Computed values

| crystal | space group | system | functional | remark | result | expt. |
|---|---|---|---|---|---|---|
| trigonal indium sulphide | P3̄m1 | ε_biax = +2% in the (0001) plane | HSE06@PBE | - | calculated band-gap energy 1.17 eV | In2S3 (γ, P-3m1): optical gap = 1.88 eV (300 K, As-doped, absorption) |
| anti-CdCl2-type cesium monoxide | - | ε_biax = -0.75% in the (0001) plane | DFT (PBEsol) | - | hole eff. mass (directional harmonic avg.) 2.268 m0; ΔE vs. the undeformed cell 0.440 meV/atom; mean in-plane stress (negative in compression) -0.220 GPa | - |
| K4Ag2AsBi | Amm2 | - | TPSS | - | hole eff. mass (directional harmonic avg.) 1.563 m0 | - |
| TiMoAl₆ intermetallic | Cmmm | - | PBEsol+SOC | - | average DOS within approximately ±0.2 eV of the Fermi level 0.256 states/eV per atom | - |
| SnGeBi₄Te₈ | - | freestanding sheet, uniaxial strain ε_yy = +1.5%, y in-plane and ⊥ shortest lattice vector | DFT (PBE) | - | E_vac − E_CBM 4.43 eV | - |
| orthorhombic perovskite barium titanium oxide | - | +2% equibiaxial strain in (100), other strain components zero | DFT (PBE) | - | calculated band-gap energy 2.32 eV | unstrained BaTiO3 (perovskite, P4mm): band gap = 3.22 eV |
| FePtPdNi intermetallic | Pmmm | ε_biax = -3% in the (010) plane | DFT (PBEsol) | - | volume per atom 12.7 A^3/atom | - |
| Ga₆Al₂NP₇ | Pm | - | DFT (PBE) | - | m_e* 0.15 m0 | - |
| titanium(IV) oxide-II | Pbcn | - | DFT (PBE) | - | volume per atom 10.5 A^3/atom | TiO2 (P42/mnm): volume = 10.41 Å³/atom (diffraction) |
| Zn | Fmmm | - | DFT (PBE) | doubtful | avg. Fermi velocity v_F 15.38 10⁵ m/s | - |
| ordered MgS₀.₇₅Te₀.₂₅ | Pm | uniaxial [010] strain of +2.25% | PBE0@PBE | - | calculated band-gap energy 3.75 eV | - |
| Na₂Li₂Se₃O | P3m1 | - | r2SCAN+D4 | - | calculated direct gap E_g,dir 0.446 eV | - |